Simulation summary

crystal & symmetry & case & expt. & theory & result \\
\hline
Hg2Cd2ZnTe5 & I-4m2 & - & - & HSE06+D3 & calculated minimum direct band gap 0.98 eV; calculated band-gap energy (incl. SOC) 0.69 eV; D_calc 6.84 g cm⁻³; energy relative to competing phases 8 meV atom⁻¹ \\
Magnéli phase Ti6O11(111) surface & - & slab: large & - & DFT-r2SCAN & E_ads of CO (r2SCAN) -0.696 eV \\
monoclinic Sc5HfN5(201) surface & C2/m & - & - & DFT-r2SCAN & surface energy 1.76 J m-2 \\
tetragonal Tb2Mg & I4/mmm & - & - & r²SCAN+rVV10 & D_calc 6.57 g cm⁻³; energy relative to competing phases 8 meV atom⁻¹; N(E_F) 0.93 per eV per atom \\
Nb5W3 & Cmmm & - & - & DFT-r2SCAN & formation energy per atom -0.02 eV atom⁻¹ \\
orthorhombic Tb3GaS2 & Immm & - & - & DFT-HSE06 & D_calc 7.42 g cm⁻³; energy relative to competing phases 12 meV atom⁻¹ \\
triclinic Hf15SiO32 & P1 & - & - & DFT-r2SCAN & mean atomic volume 11.1 Å³/atom \\
spinel CdCr2O4 & Fd-3m & - & density 5.79 g/cm³ (cubic, 290 K) & r²SCAN+U & D_calc 5.81 g cm⁻³; energy relative to competing phases -42 meV atom⁻¹ \\
BaMgF4 & Cmcm & - & BaMgF4 (Cmc21): volume 14.53 Å³/atom (250 K, diffraction) & DFT-r2SCAN & mean atomic volume 14.1 Å³/atom \\
rhombohedral LiSr2O2Cl & R-3m & - & - & DFT-r2SCAN & D_calc 3.29 g cm⁻³; energy relative to competing phases 92 meV atom⁻¹; atomisation energy per atom 4.65 eV atom⁻¹ \\
Ti2Ga5 & Cmcm & - & - & DFT-r2SCAN & mean atomic volume 15.6 Å³/atom \\
tetragonal Nb5Si3 & I4/mcm & - & Young's modulus 330 GPa & DFT-PBEsol & G 133 GPa; E-modulus 329 GPa \\
MgInGaO4 & Imma & (013) surface & - & DFT-r2SCAN & surface energy 1.53 J m-2 \\
rhombohedral MgHfO3 & R-3 & - & - & DFT-HSE06 & calculated bandgap energy 6.75 eV \\
hexagonal ScVB4 & P6/mmm & - & - & DFT-PBEsol & formation energy per atom -0.90 eV atom⁻¹ \\
tetragonal Cd4TeSe3 & I-42m & - & - & DFT-r2SCAN & G 15 GPa; E-modulus 41 GPa \\